Compound; Symmetry; System; Method; Remark; Result; observed
rhombohedral magnesium germanium nitride; #166; -; PET-MAD-S 1.6+D3(BJ) (machine-learned potential); -; K0 216 GPa; -
cubic potassium tantalate; #221; +2.4% biaxial strain in the (001) plane, other dimensions held; GW (G0W0@PBE); -; computed band gap Eg 3.16 eV; unstrained KTaO3 (Pm-3m): band gap = 3.5 eV (powder, diffuse reflectance)
cubic ZrAg2Cd; #225; -; PET-OMAD-S (machine-learned potential); -; K0 109 GPa; -
trigonal ScGaAlN3; #156; -; r2SCAN+rVV10; -; V/N 9.7 Å3/atom; -
hcp zinc; -; -; PBEsol; doubtful; D(E) averaged from about 0.2 eV below to about 0.2 eV above EF 0.180 states/eV per atom; -
trigonal AgCu2Al; #164; -; PET-MAD-S 1.6 (machine-learned potential); -; V/N 13.9 Å3/atom; -
cubic calcium chloride; #225; -; PET-OMAD-S+D3(BJ) (machine-learned potential); -; "arithmetic mean of the Voigt and Reuss shear moduli 15.48 GPa; isotropic Young's modulus in the Voigt–Reuss–Hill (VRH) scheme 41.70 GPa; c11 97.87 GPa; c12 19.19 GPa; c44 7.31 GPa; ν_VRH 0.347"; -
wurtzite cadmium telluride; -; -; LDA; -; "isotropic aggregate VS 1.579 km s⁻¹; Debye characteristic temperature from elastic data 163.8 K"; "CdTe (F-43m): Debye temperature = 162.7 K (single crystal, from elastic constants); CdTe (zincblende, F-43m): transverse speed of sound = 1.7 km/s (300 K)"